Simulation summary

At the DFT (r2SCAN) level, BaMg2NiGa in P4/mmm (remark: metallic, and in good metals electrons carry most of the heat) shows a bulk over shear modulus of 1.42, a longitudinal sound speed of 4.55 km/s, a transverse sound speed of 2.74 km/s, a mean sound speed of 3.03 km/s, a Debye temperature of 315 K and a minimum lattice thermal conductivity of 0.68 W/(m K).

At the DFT (r2SCAN) level, Sr5Mg2Zn in Pbam, No. 55 shows a nearest neighbours (Sr–Zn) of 3.22 Å and a nearest neighbours (Sr–Mg) of 3.59 Å.

According to DFT (r2SCAN), Sr2MnN3 in Cmce, No. 64 has a distance to the next valence band of its spin of 0.00 eV.

At the r2SCAN+rVV10 shifted to the HSE06 gap level, YZnPS in R-3m, No. 166 shows a refractive index at 589 nm (across c) of 3.22 and a refractive index at 589 nm (along c) of 3.00.

According to DFT (r2SCAN), WCo2Pt in I-4m2, No. 119 has a plasma frequency of 3.71 eV, a rms Fermi velocity of 3.62 ×10⁵ m/s, a resistivity times mean free path of 14.8 ×10⁻¹⁶ Ω m², a lowest plasma frequency of 3.04 eV, a highest plasma frequency of 4.00 eV and a resistivity times mean free path along best axis of 12.6 ×10⁻¹⁶ Ω m².

According to DFT (r2SCAN), Ti2IrGa in Cmmm, No. 65 has a volume of 15.1 Å³/atom.

According to DFT (r2SCAN), PdPt2As in Cmcm has a field gradient Vzz (As) of -4.39 ×10²¹ V/m², a field gradient's asymmetry (As) of 0.75, a quadrupole coupling size (As) of 33.0 MHz and a highest NQR line (As) of 18.0 MHz.

According to r2SCAN+rVV10, AgSc2InTe4 in Cmcm, No. 63 has an electrons per atom (filled shells, Ag 4d) of 9.8, a band centre from the Fermi level (filled shells, Ag 4d) of -5.44 eV, an electrons per atom (filled shells, Sc 3d) of 1.7, a band centre from the Fermi level (filled shells, Sc 3d) of -3.02 eV, an electrons per atom (filled shells, In 5s) of 1.8 and a band centre from the Fermi level (filled shells, In 5s) of -4.00 eV.

At the hybrid DFT (HSE06) level, CoInGa2O6 in C2/c shows a calculated band gap of 3.17 eV.

At the GW (G₀W₀@r2SCAN) level, CaHfO3 in R-3, No. 148 shows a calculated band gap of 7.35 eV.

According to r2SCAN+rVV10 shifted to the HSE06 gap, Mn2GeSe4 in I-42m, No. 121 has a calculated onset above band gap of 0.36 eV, an onset of direct absorption at 10 per μm of 2.83 eV, a direct absorption at 589 nm of 0.00 per μm and an efficiency of an ideal solar cell 0.5 μm thick by direct absorption of 6.5 %.

According to DFT (r2SCAN), Th2Rh5Ge2 in P4/mmm, No. 123 has a colour CIELAB (L*) of 79, a colour CIELAB (a*) of 1, a colour CIELAB (b*) of 9 and a colour CIELAB (C*) of 9.

According to DFT (r2SCAN), CoPd5As in P4/mmm, No. 123 has a mean Bader basin volume (Co) of 11.4 Å³, a mean Bader basin volume (Pd) of 16.3 Å³ and a mean Bader basin volume (As) of 14.1 Å³.

At the DFT (r2SCAN) level, K7BaLu2B15O30 in R32, No. 155 shows a volume of 13.8 Å³/atom. In experiments on K7BaLu2B15O30 (R32), the volume is 13.82 Å³/atom (296 K, diffraction).

At the r2SCAN+rVV10 shifted to the HSE06 gap level, AuSbSe2 in R-3m shows a refractive index at long wavelengths of 3.48, an electronic permittivity of 12.1, a refractive index at 589 nm of 4.91, a birefringence at long wavelengths of 0.316, a birefringence at 589 nm of 0.311 and an onset of direct absorption at 1 per μm of 1.84 eV.

At the DFT (r2SCAN) level, Ti2Cr3Si4 in P21/c shows a nearest neighbours (Cr–Si) of 2.35 Å and a nearest neighbours (Ti–Si) of 2.57 Å.